Calculated properties

At the r²SCAN+D3(BJ)-ATM level, germanium at the bismuth position in K2AuBi (space group Cmcm, No. 63) (substituted fraction x = 1/8) shows a net spin magnetisation per cell of 1 μ_B and a maximum spin magnetic moment on a single atom of 0.223 μ_B.
According to r²SCAN+SOC, the (100) surface of HfAgGe2 (space group P4/nmm) (9.6 Å film) (remark: doubtful: it includes the strain energy of another functional's geometry) has a surface formation energy of 1.6 J/m2.
At the PBEsol+D3(BJ) level, LiF2H (space group R-3m, No. 166) shows a mean atomic volume of 8 Å³ per atom.
At the HSE level, a PtNi2Cu3(11-20) slab (space group P-6m2, No. 187) (7.7 Å thick layer) (remark: doubtful) shows a workfunction of 4.4 eV.
According to r²SCAN+D3(BJ), CaO4Cl2 (space group Ccce, No. 68) has a mean atomic volume of 14 Å³ per atom. In experiments on it, the volume is 14.84 Å³/atom (293 K, diffraction).
At the r²SCAN level, a neutral Sc vacancy (site 1 of 2) in Sc4InAlN6 (space group P2/m) (24-atom cell) shows a mean outward relaxation of the nearest neighbours around the defect of 0.152 Å and a maximum atomic displacement in the host lattice of 0.182 Å.
At the WC level, a neutral Ge-on-Ga antisite in Ca3Pd2Ga3Ge (space group P31m) (27-atom cell) shows an average DOS within approximately ±0.4 eV of the Fermi level of 0.396 states/eV per atom.
At the HSE level, a 2D sheet of Ge2SeTe (space group P21/m, No. 11) (2 monolayers) (remark: doubtful: the cells may differ in a second way, such as a distortion that only some of them made, so their differences needn't come from the stated change) shows a calculated band gap of 0.7 eV.
According to mBEEF, a (110)-cut slab of ScPd (around 9 angstroms thick, outermost scandium swapped out for zirconium) has a calculated band gap of 0.0 eV.
According to r²SCAN+SOC, Se substituting for P (next to 3 Fe and 6 Ti) in TiFeP (space group P-62m) (1 in 9) has an average DOS within approximately ±0.4 eV of the Fermi level of 0.669 states/eV per atom.
According to GGA-PBEsol, a neutral As-on-Sb antisite (site 4 of 4) in In5AlAs2Sb4 (space group P1) (36-atom cell, from the pure elements) has a formation energy of -0.3 eV.
At the r²SCAN level, indium at the germanium position (site 1 of 3) in La2Ni3AlGe4 (space group C222, No. 21) (substituted fraction x = 1/12) shows a lattice constant a of 5.908 Å, a b-axis length of 5.906 Å, a c-axis lattice parameter of 10.27 Å, an avg. dopant–NN distance (4 neighbors) of 2.549 Å and a relative change in volume per atom of 1.398 %.
According to HSE, an Ag5Cu3(100) slab (space group I4mm, No. 107) (5.9 Å thick layer) (remark: doubtful) has an average DOS within approximately ±0.2 eV of the Fermi level of 0.298 states/eV per atom.
At the LDA level, a neutral zinc vacancy (site 1 of 4) in SrCa3Zn8 (space group P3m1, No. 156) (36 atoms per supercell) shows an average DOS within approximately ±0.4 eV of the Fermi level of 0.505 states/eV per atom.
At the GGA-PBEsol level, Cu9Co2Sb (space group P-3m1) (remark: not the ground state; doubtful) shows an average DOS within approximately ±0.4 eV of the Fermi level of 0.790 states/eV per atom and a ΔE_mix vs. Pm-3m Cu3Sb and Pm-3m Cu3Co of 23.85 meV/atom.
According to r²SCAN, a LaRuFeSi2(100) slab (space group I-4m2, No. 119) (6.2 Å thick layer) (remark: doubtful) has a surface formation energy of 1.8 J/m2.
At the HSE level, boron at the zinc position in IGZO (space group R3m, No. 160) (substituted fraction x = 1/4) (remark: doubtful: it includes the strain energy of another functional's geometry) shows an energy of substitution of 0.4 eV.
According to HSE, a MgPbSnSe3(11-20) slab (space group P3m1, No. 156) (4.1 Å thick layer) has a nearest-neighbor distance averaged over all atoms of 2.677 Å, a z_max − z_min of the slab's atomic positions of 2.127 Å and a minimum interatomic distance of 2.607 Å.
According to GGA-PBEsol, LuCuO3 (space group Pnma, No. 62) has a calculated band gap of 0.2 eV.
At the GGA-PBEsol level, the (110) surface of SrCuMnSe3 (space group Cmcm) (11.2 Å film) shows a workfunction of 4.2 eV.
According to PET-OMAD-S (machine-learned potential), Zn3Se2Te (space group Cc, No. 9) has a bulk modulus K of 57 GPa.
According to GGA-PBEsol, gallium at the gold position (next to 4 In and 4 Sb) in Au3In3BiSb2 (space group P3m1, No. 156) (substituted fraction x = 1/12) (remark: doubtful) has an average DOS within approximately ±0.4 eV of the Fermi level of 0.427 states/eV per atom.
At the GGA-PBEsol level, a (11-20)-cut slab of InAl2NAs2 (≈8-Å-thick layer with the outermost As substituted by Sb, indices in the ordered crystal's lattice basis) shows a calculated direct gap Eg,dir of 0.948 eV.
According to optB88-vdW, a Sr2Rh(110) slab (space group Fm-3m, No. 225) (10.2 Å thick layer) has a workfunction of 1.8 eV.
According to HSE, P substituting for S (site 1 of 2) in Ba2CaB2S6 (space group C2/m) (1 in 18) has a calculated widest band gap in the vicinity of the Fermi level of 1.881 eV, a calculated occupied-unoccupied gap of 1.881 eV, a net spin magnetisation per cell of 1 μ_B and a maximum spin magnetic moment on a single atom of 0.343 μ_B.
At the HSE12s level, a TaW4Mo4(100) slab (space group I4/mmm, No. 139) (9.5 Å thick layer) shows a workfunction of 4.1 eV.
According to r²SCAN, Ta2NbW9 (space group Immm, No. 71) has an enthalpy of formation of -0.1 eV/atom.
According to PET-OMat-S (machine-learned potential), Sn substituting for Ge in Zr4Co7Ge6 (space group Im-3m) (1 in 12) has an energy of substitution of 1.0 eV.
At the HSE level, yttrium at the palladium position (next to 5 Pd and 5 Ti) in Ti3Pd5 (space group P4/mmm, No. 123) (substituted fraction x = 1/20) shows an average DOS within approximately ±0.4 eV of the Fermi level of 0.474 states/eV per atom.
At the r²SCAN level, wolframite-type magnesium molybdate shows a lattice constant a of 4.690 Å, a b-axis length of 5.700 Å, a c-axis lattice parameter of 4.885 Å and a lattice angle β of the conventional cell of 90.03 °.
At the WC level, a neutral Al-on-P antisite (next to 4 Al) in GaAl3P2As2 (space group P3m1) (32-atom cell, from the pure elements) (remark: doubtful: it includes the strain energy of another functional's geometry) shows a formation energy of 3.8 eV.
According to HSE, a ScTa2Ru(100) slab (space group Immm, No. 71) (9.5 Å thick layer) has a calculated band gap of 0.0 eV.